Computed values

Calculations on the (111) surface of Ni [Fm-3m] (4.0 Å film) with AM05 yield a density of states within about 0.2 eV of the Fermi energy of 1.975 states/eV per atom, a degree of spin polarisation around E_F of -82.19 % and a maximum atom-resolved spin moment of 0.677 Bohr magnetons. With SCAN, we obtain for a (11-20)-oriented surface of rhombohedral ordered AlAs0.5Sb0.5 [R3m] (film thickness 4.2 Å) a CBM depth below vacuum of 3.70 eV. With PBE, we obtain for a (100)-oriented surface of tetragonal SrAgSeF [P4/nmm] (film thickness 6.3 Å) an average nearest-neighbor distance of 2.525 Å, a separation of the film's two opposite outermost atomic planes of 4.629 Å and a shortest interatomic distance of 2.359 Å. Calculations on a (110)-oriented surface of antifluorite Li2S [Fm-3m] (film thickness 10.1 Å) with HSE06 yield a calculated smallest direct gap of 4.440 eV. With PBEsol, we obtain for MgZnTe2 [P3m1] a volume of 30.6 Å³ per atom. With PBE+U, we obtain for spinel CdAl2O4 [Fd-3m] a volume of 10.9 Å³ per atom. With PBE, we obtain for orthorhombic Cs3Rb2Ca2As3 [Imm2] a volume of 39.3 Å³ per atom. With LDA, we obtain for neutral Vac_Mo (site 4 of 4) in trigonal ordered MoS0.25Se1.75 [P3m1] (simulation box of 36 atoms) (remark: doubtful: the moment doesn't fit the electron count, so bands are partly filled on this k-mesh) a total spin magnetic moment of the cell of 0.655 Bohr magnetons and a maximum atom-resolved spin moment of 0.106 Bohr magnetons. With r2SCAN+D3(BJ), we obtain for ZrSn3Se7S [Cm] a mean bond length at the Se site for 3-fold coordination of 2.712 Å and a mean bond length at the S site for 3-fold coordination of 2.606 Å. With PBE, we obtain for orthorhombic HfSnS4 [Imma] (remark: doubtful) a hole effective mass (harmonic mean over directions) of 0.475 mₑ. With PW91, we obtain for a (11-20)-oriented surface of rhombohedral ordered Cs0.5Rb0.5H [R-3m] (film thickness 6.6 Å) (remark: doubtful: it includes the strain energy of another functional's geometry) a surface energy σ of 0.23 J m-2. Calculations on neutral Vac_Se in a sheet of GeSe (36-site supercell, μ_Se at the Se-rich limit) with r2SCAN (remark: doubtful: it includes the strain energy of another functional's geometry) yield an energy of formation of 1.95 eV. Calculations on Ti_Y in tetragonal YNi2B2C [I4/mmm] (1 in every 5 substituted) with PET-OMat-S (machine-learned potential) yield a substitutional energy of 1.37 eV. As measured, NbP (non-centrosymmetric tetragonal, I41md) has a band gap of 0 eV (metallic, no gap). Calculations on NbP [P-6m2] with r2SCAN yield a calculated band gap of 0.00 eV. With PBEsol, we obtain for a (11-20)-oriented surface of hexagonal HfVN2 [P-6m2] (film thickness 3.6 Å) a net magnetic moment μ of 0.35 Bohr magnetons per atom. With PBE+D3(BJ), we obtain for a 2D form of monoclinic LiGaCl4 [C2/m] (2-layer) a valence band maximum below the vacuum level of 7.74 eV.